DFT results

## MoSeTe (P6_3mc, no. 186), (0001) plane strained biaxially by +0.8%
LDA results
calculated smallest direct gap: 1.259 eV

## ordered In0.25Al0.75Sb (Pmm2, no. 25), -2.25% biaxial strain in (100), no Poisson relaxation
HSE06@PBE results
calculated band gap: 1.37 eV

## Na2CdPbO4 (I-4m2, no. 119), pressurized to 3 GPa
PET-OMat-S (machine-learned potential) results
volume: 13.2 Å³ per atom

## NbHfO4 (Cmmm, no. 65)
r²SCAN results
volume: 12.2 Å³ per atom

## rhodochrosite (MnCO3) (R-3c, no. 167), (0001) plane strained biaxially by -3%
PET-OMat-S (machine-learned potential) results
volume: 10.5 Å³ per atom
experiment: unstrained MnCO3 (R-3c): volume 10.29 Å³/atom (295 K, diffraction)

## Ta3Fe8Al (P3m1, no. 156)
PBE results
volume: 12.8 Å³ per atom

## WNb3 (P4/mmm, no. 123), (100) plane strained biaxially by +0.8%
PW91 results
density of states within about 0.2 eV of the Fermi level: 1.140 states/eV per atom
energy relative to the unstrained cell: 0.817 meV/atom
mean in-plane stress, positive in tension: 1.034 GPa

## AgAl3 (P4/mmm, no. 123), (001) plane strained biaxially by -3%
PBE results
volume: 16.0 Å³ per atom

## PtNi3Si4 (R3, no. 146)
LAK results
density of states within about 0.2 eV of the Fermi level: 0.365 states/eV per atom

## Pd2InP (Pmn2_1, no. 31)
MS2 results
density of states within about 0.2 eV of the Fermi level: 0.266 states/eV per atom

## Ga2NI (P-6m2, no. 187)
r²SCAN results
density of states within about 0.2 eV of the Fermi level: 0.154 states/eV per atom

## NbP (I4_1md, no. 109), under uniaxial strain of +0.8% in the [110] direction
PBEsol results
calculated band gap: 0.00 eV
experiment: unstrained NbP (I41md): band gap 0 eV (a metal, no gap)

## ScZn2 (P6/mmm, no. 191), pressurized to 3 GPa
vdW-DF-cx results
lowest optical phonon at the zone centre (negative if imaginary): 156.5 cm⁻¹

## AlN (F-43m)
HSE06+D3(BJ) results
calculated band gap: 4.56 eV
experiment: band gap 5.4 eV (zincblende, 0 K)

## Ti2SiGe3 (C2), -1% uniaxial strain along [001]
PBE results
calculated band gap: 0.00 eV

## 3R-MoSSe (R3m, no. 160)
GFN1-xTB (tight binding) results
remark: doubtful: it relaxed to a cell whose proportions differ from the given one's by over 8%
volume: 18.6 Å³ per atom

## GeS2 (P42/nmc), -4.5% biaxial strain in the (001) plane
LDA results
energy relative to the unstrained cell: 39.45 meV/atom
mean in-plane stress, positive in tension: -7.238 GPa

## In2CeAs2 (P-3m1, no. 164)
PBE results
spin polarisation near the Fermi level: 71.25 %
largest spin moment on one atom: 1.020 μB

## TaSbO5 (I4mm, no. 107), pressurized to 10 GPa
PBEsol results
change in volume: -7.598 %

## YAlO3 (Imma, no. 74), under uniaxial strain of -1.5% in the [100] direction
GLLB-SC results
remark: doubtful
hole mass (harmonic mean over directions): 1.054 m_e

## rutile TiO2 (P4_2/mnm, no. 136), (001) plane strained biaxially by +1%
r2SCAN+D3(BJ) results
static dielectric constant: 669.6
experiment: unstrained TiO2 (rutile, P42/mnm): static permittivity 100 (298 K)

## InGaAlP3 (P3m1, no. 156), (0001) plane strained biaxially by +2%
GFN1-xTB (tight binding) results
energy relative to the unstrained cell: 7.435 meV/atom
mean in-plane stress, positive in tension: 2.549 GPa

## h-BN (P63/mmc)
rev-vdW-DF2 results
remark: doubtful
hole mass (harmonic mean over directions): 0.931 m_e

## rock-salt InSb (Fm-3m, no. 225), under uniaxial strain of +0.5% in the [111] direction
PBE results
calculated band gap: 0.00 eV
experiment: unstrained InSb (sphalerite, F-43m): band gap 0.18 eV (at Γ)